DFT results

Within HSE, IrGaSi [Aea2] is found to have a calculated E_gap of 0.65 eV.
Within HSE, Rb4ZnP2 [R-3m, No. 166] is found to have a calculated E_gap of 1.36 eV.
Within r²SCAN, Mo2AlGe3 [C2, No. 5] is found to have a calculated E_gap of 0.00 eV.
Within HSE, In4AsP3 [P6_3mc, No. 186] is found to have a calculated E_gap of 1.21 eV.
K11Bi5O12 [Cm] was studied in HSE, where its calculated E_gap equals 1.26 eV.
Within r²SCAN, Sr4Be2GeSi3O14 [Cm, No. 8] is found to have a calculated E_gap of 5.22 eV.
Within optB86b-vdW, Pd2PbBi4 [I4/mmm, No. 139] is found to have a calculated E_gap of 0.00 eV.
Within DD-RSH-CAM with spin-orbit coupling, BeSiAsP [Pmm2, No. 25] is found to have a calculated E_gap of 1.29 eV.
Within r²SCAN, Ac3ThBi4 [R-3m] is found to have a calculated E_gap of 0.00 eV.
Within r²SCAN+rVV10, WSe2 [C2/m] is found to have a calculated E_gap of 0.00 eV. When WSe2 (2H, P63/mmc) is measured, the band gap is 1.2 eV.
KTlTa2O6 [Fm-3m, No. 225] was studied in r²SCAN, where its calculated E_gap equals 1.21 eV.
PtSnSb2 [Immm] was studied in r²SCAN+rVV10, where its calculated E_gap equals 0.00 eV.
Si7P8 [C2/m, No. 12] was studied in HSE, where its calculated E_gap equals 0.84 eV.
Within r²SCAN+rVV10, PtHf2Se2 [I4/mmm, No. 139] is found to have a calculated E_gap of 0.00 eV.
Within r²SCAN, PbMg(TeO3)2 [P212121] is found to have a calculated E_gap of 3.24 eV.
Within HSE, BeAl2S4 [I-4, No. 82] is found to have a calculated E_gap of 3.93 eV.
Li2BiSbSe4 [R-3m] was studied in r²SCAN+rVV10, where its calculated E_gap equals 1.03 eV.
wurtzite magnesium selenide [P6_3mc, No. 186] was studied in HSE, where its calculated E_gap equals 3.68 eV. As measured, MgSe (zinc blende, F-43m) has a band gap of 4.05 eV (300 K).
Within HSE, Li2MgHfNb2W3O18 [P3] is found to have a calculated E_gap of 4.64 eV.
Within HSE, Mg2Be2TiN4 [R-3m, No. 166] is found to have a calculated E_gap of 1.74 eV.
Within HSE, Ba3In2O6 [I4/mmm, No. 139] is found to have a calculated E_gap of 2.14 eV. As measured, it has a band gap of 2.8 eV (tetragonal, powder).
Zn2GeP2Se [I-4m2, No. 119] was studied in HSE, where its calculated E_gap equals 1.24 eV.
NaLiYScSeS3 [R3m] was studied in HSE, where its calculated E_gap equals 2.43 eV.
CaAcSb2 [P63/mmc] was studied in HSE, where its calculated E_gap equals 0.50 eV.
monoclinic GaAlO3 was studied in r²SCAN, where its calculated E_gap equals 3.99 eV. When GaAlO3 (alloy, R-3c) is measured, the band gap is 6.45 eV (film, XPS energy-loss onset).
Within HSE, Ag2GeS3 [Cmc2_1, No. 36] is found to have a calculated E_gap of 1.64 eV. When it is measured, the band gap is 1.98 eV (optical absorption edge).
Within HSE, Cu2Be13Te14 [P3m1, No. 156] is found to have a calculated E_gap of 1.26 eV.
Within HSE, Cs11BaYZr5As12 [P1, No. 1] is found to have a calculated E_gap of 1.34 eV.
Within r²SCAN+rVV10, Ge3Te2Se [Cmc21] is found to have a calculated E_gap of 0.00 eV.
Within HSE, strontium orthostannate [P-62m, No. 189] is found to have a calculated E_gap of 4.05 eV. When Sr2SnO4 (Cmce) is measured, the optical gap is 4.6 eV (roughly, at an unstated temperature, by optical absorption).
Within HSE, Li2BeGeS4 [Pna2_1, No. 33] is found to have a calculated E_gap of 3.71 eV.
Within r²SCANh, Rb7NbBi2Sb2 [P2_1, No. 4] is found to have a calculated E_gap of 1.47 eV.